DFT results

r2SCAN+U linear response predicts that vanadium oxide (VO) (No. 8) (transition: Néel) has a Weiss constant θ from linear-response Jij of -1759 K. DFT-r2SCAN predicts that titanium tin telluride (TiSnTe) (No. 129) has a modulus of elasticity in shear of 53 GPa and an E of 131 GPa. DFT-r2SCAN predicts that magnesium nickel cobalt oxide (MgNiCo3O8) (No. 166) has a ρ_calc of 4.91 g/cc, a cohesive energy per atom of 4.74 eV/atom and a total DOS at the Fermi energy of 0.119 per eV per atom. DFT-r2SCAN gives barium cobalt sulfide (Ba3CoS5) (No. 140) a largest local moment of 2.63 μ_B, a net magnetization of 0.00 T and an energy of the lowest non-ferromagnetic order relative to the ferromagnetic state of -35 meV per magnetic atom. r2SCAN+rVV10 gives sodium copper phosphide (Na2CuP) (No. 194) a ρ_calc of 3.27 g/cc, a decomposition energy ΔEd (compound minus competing phases) of 124 meV per atom and a cohesive energy per atom of 2.81 eV/atom. r2SCAN+U gives rubidium nickel palladium fluoride (Rb2NiPdF6) (No. 139) an E_form of -2.40 eV/atom. DFT-r2SCAN predicts that NaMoNF3 (No. 9) has a maximal altermagnetic spin-splitting energy of 0.06 eV, an average altermagnetic spin splitting of 0.013 eV and an energy of the lowest non-altermagnetic order relative to the lowest altermagnetic order of 0.1 meV per magnetic atom. DFT-PBE gives YRhPtSi2 (P4/nmm) a magnetization M of 0.00 Bohr magnetons per atom. rev-vdW-DF2 gives TlInSe2 (Cm) a magnetization M of 0.00 Bohr magnetons per atom. DFT-r2SCAN predicts that AuMo3SeI5 (P-1) (no spin) has a V/N of 37.1 Å³ per atom. DFT-r2SCAN predicts that tau-Hf2Ni21B6 has a ρ_calc of 9.55 g/cc, a decomposition energy ΔEd (compound minus competing phases) of -14 meV per atom, a cohesive energy per atom of 5.47 eV/atom and a total DOS at the Fermi energy of 0.66 per eV per atom. r2SCAN+rVV10 gives rubidium arsenide (Rb3As7) (No. 2) a V/N of 34.4 Å³ per atom. When Rb3As7 (P21/c) is measured, the volume is 33.38 Å³/atom (diffraction).